Computed values

- wurtzite cadmium sulfide [P63mc, hexagonal]: PBE+D3 average volume per atom 25 Å^3/atom [measured: volume = 25.12 Å³/atom (diffraction)]
- Pd2Au3Cu2Si3 [P2/m], +1.6% uniaxial strain along [010]: MACE-MPA-0 (machine-learned potential) average volume per atom 16 Å^3/atom
- CsBa2AsBr2 [P-6m2, hexagonal], (0001) biaxial strain, ε = -1.5%: GGA-PBE average volume per atom 41 Å^3/atom
- ordered In0.5Ga0.25Al0.25N [R3m, rhombohedral]: SevenNet-l3i5 (machine-learned potential) average volume per atom 14 Å^3/atom
- mercuric sulfate (HgSO4) [F-43m, cubic]: GGA-PBE average volume per atom 26 Å^3/atom [measured: HgSO4 (Pmn21): volume = 12.59 Å³/atom (diffraction)]
- TaNbMoSi6 [P2221, orthorhombic], P2221 site ordering, fraction of unlike pairs = 100%: PET-OMat-S (machine-learned potential) average volume per atom 14 Å^3/atom
- Al3PSb2 [Imm2, orthorhombic]: r2SCAN+D3(BJ) average volume per atom 26 Å^3/atom
- HfZrCN [P21/m, monoclinic]: GGA-PBEsol average volume per atom 12 Å^3/atom
- NaPdSi2 [Cmcm, orthorhombic]: GGA-PBE average volume per atom 18 Å^3/atom
- CoCdZn4O6 [R3]: WC average volume per atom 12 Å^3/atom
- rutile iridium oxide: r²SCAN average volume per atom 11 Å^3/atom [measured: volume = 10.68 Å³/atom (diffraction)]
- ordered CdSe0.2Te0.8 [R3m, rhombohedral], (0001) biaxial strain, ε = -2.4%: PET-OMat-S (machine-learned potential) average volume per atom 34 Å^3/atom
- ordered Mg0.25Cd0.75 [Pm-3m, cubic]: GGA-PBE average volume per atom 23 Å^3/atom [measured: Mg0.25Cd0.75 (P63/mmc): volume = 21.22 Å³/atom (diffraction)]
- BaGdAuSi3 [Fddd]: PBE+U average volume per atom 23 Å^3/atom
- β-indium(III) iodide, (001) biaxial strain, ε = -1.5%: rev-vdW-DF2 average volume per atom 42 Å^3/atom
- Co2Ag3Cu [P2/m, monoclinic]: MACE-MPA-0 (machine-learned potential) average volume per atom 15 Å^3/atom
- copper(II) sulfide (CuS) [P42/mmc, tetragonal], (001) biaxial strain, ε = +1%: GGA-PBEsol average volume per atom 18 Å^3/atom [measured: unstrained CuS (P63/mmc): volume = 16.97 Å³/atom (diffraction)]
- cubic double perovskite Ba2AgO6I, at p = 6 GPa: MACE-MPA-0 (machine-learned potential) average volume per atom 15 Å^3/atom
- ordered Ta0.4Nb0.6C [C2/m, monoclinic]: PET-OMat-S (machine-learned potential) average volume per atom 11 Å^3/atom
- zincblende aluminum arsenide: PET-OMat-S+D3(BJ) (machine-learned potential) average volume per atom 23 Å^3/atom [measured: volume = 22.67 Å³/atom (diffraction)]
- TaW2 [Fmmm, orthorhombic], under uniaxial strain of +1% in the [100] direction: GGA-PBEsol average volume per atom 16 Å^3/atom
- ordered Sn0.5Ge0.5ScSbS4 [C222, orthorhombic]: GGA-PBEsol average volume per atom 22 Å^3/atom
- Cu3VSeS3 [R3m]: r²SCAN average volume per atom 20 Å^3/atom
- ordered HgS0.5Se0.5 [Cm, monoclinic], (001) biaxial strain, ε = -1.2%: Stillinger-Weber (force field) average volume per atom 26 Å^3/atom
- YAlSc8Ga2N12 [C2/m]: GGA-PBEsol average volume per atom 11 Å^3/atom
- ordered PbTe0.25Se0.75 [Pm-3m, cubic], under uniaxial strain of -2.4% in the [111] direction: PET-MAD-S 1.6 (machine-learned potential) average volume per atom 31 Å^3/atom
- Cd2ZnS3 [C2, monoclinic], (001) biaxial strain, ε = +1%: GGA-PBEsol average volume per atom 23 Å^3/atom
- CoNiSi4 [C2/m]: LDA average volume per atom 12 Å^3/atom
- WNb3S7Se [P3m1, trigonal], (0001) biaxial strain, ε = +1%: PBE+D3(BJ) average volume per atom 19 Å^3/atom
- Cd2ZnTe3 [P3m1, trigonal], P3m1 site ordering, fraction of unlike pairs = 17%: bond-order (force field) average volume per atom 32 Å^3/atom
- monoclinic rubidium molybdate, under uniaxial strain of +0.75% in the [100] direction: GGA-PBEsol average volume per atom 20 Å^3/atom [measured: unstrained Rb2MoO4 (C2/m): volume = 20.24 Å³/atom (diffraction)]
- Na2Mg2CS [P4mm]: GGA-PBEsol average volume per atom 18 Å^3/atom